Crystal & Symmetry & System & Theory & Remark & Result & measured \\
\hline
Al3PAsSb & P3m1 & - & PBEsol & - & G_VRH 36.82 GPa; Young's modulus (Voigt–Reuss–Hill average) 93.40 GPa; c11 122.1 GPa; c12 41.56 GPa; c13 35.71 GPa & - \\
MnCoNi2 & F-43m & - & PET-OMat-S (machine-learned potential) & - & mean atomic volume 11.4 Å³ per atom & - \\
NbWSe3Te & P3m1, No. 156 & uniaxial strain ∥ [1-100]: +2%, transverse dimensions constant & LDA & - & density of electronic states g(E) within roughly 0.2 eV on either side of the Fermi level 0.521 states/eV per atom & - \\
Hg2SSe & R3m, No. 160 & lattice fixed to that of Cd2SSe & LDA & - & lowest Γ-point phonon frequency excluding acoustic modes (imaginary reported as negative) 12.35 1/cm & - \\
Al2GaAs3 & I-4m2, No. 119 & ε_biax = +3% in the (110) plane & GFN1-xTB (tight binding) & - & ΔE vs. the undeformed cell 9.191 meV atom⁻¹; average in-plane stress (σxx + σyy)/2 (tensile > 0) 2.085 GPa & - \\
dicobalt carbide & Pnnm, No. 58 & strained +3% in shear between [001] and [010] & PBEsol & - & calculated bandgap 0.00 eV & - \\
gray tin (tin) & - & - & LAK & - & mean atomic volume 38.0 Å³ per atom & volume = 34.19 Å³/atom (diffraction) \\
α-quartz SiO2 & P3221 & -2% biaxial strain in the (0001) plane & PBE & - & strain perpendicular to the (0001) plane 0.386 % & - \\
Ti3Mn3InSb & Amm2, No. 38 & - & PET-OMat-S (machine-learned potential) & without LO-TO splitting & highest Γ-point phonon frequency 284 1/cm & - \\
K6MnO4 & P63mc, No. 186 & ferromagnetic & r2SCAN & - & largest local magnetic moment (spin contribution) 3.871 μ_B & - \\
PbTi2SnO6 & P4/mmm & at 4.5 GPa & r2SCAN & doubtful & electron band mass 0.69 m0 & - \\
rock-salt CsF & Fm-3m & at 3 GPa & WC & - & direction-averaged hole mass mh (harmonic mean) 1.632 m0 & - \\
CrTiNbN3 & P-3m1, No. 164 & - & LDA & - & density of electronic states g(E) within roughly 0.4 eV on either side of the Fermi level 0.513 states/eV per atom; spin polarization ratio near the Fermi energy 7.83 %; largest local magnetic moment (spin contribution) 1.749 μ_B & - \\
Ni2Cu5 & R-3m & - & MEAM (force field) & - & mean atomic volume 11.5 Å³ per atom & - \\
In3AlB2P6 & Cm, No. 8 & - & PBE & - & direction-averaged hole mass mh (harmonic mean) 0.224 m0 & - \\
YScInN3 & Pmmm, No. 47 & - & PBE & - & mean atomic volume 13.2 Å³ per atom & - \\